First-principles data

InKSe₂ (I4̄2d) was studied in r2SCAN+rVV10, where its net magnetic moment equals 0.00 μB/atom.

The (013) surface plane of Ni₂Co₂MgY (Imm2) was studied in DFT (r2SCAN), where its surface energy equals 1.77 J/m2.

MoNaO₃F (P2₁/m) was studied in DFT (r2SCAN), where its net magnetic moment equals 0.00 μB/atom.

SrRhSiN (P4/nmm) was studied in DFT (r2SCAN), where its volume equals 16.8 Å³/atom.

Within DFT (r2SCAN), NbAu (Cmme) is found to have a density of 13.63 g/cm³, an energy above competing phases of 41 meV/atom, a cohesive energy of 5.07 eV/atom and a states at Fermi level of 0.63 per eV per atom.

diphosphorus tetrachloride (P2₁/c) was studied in rev-vdW-DF2, where its density equals 2.10 g/cm³ and its energy above competing phases equals 36 meV/atom.

GaCo₄Mn₁₅ (P4/mmm) was studied in DFT (r2SCAN), where its volume equals 13.3 Å³/atom.

TiBi₁₂O₂₀ (I23) was studied in hybrid DFT (HSE06), where its calculated band gap equals 3.53 eV. As measured, it has a band gap of 3.1 eV (optical absorption edge).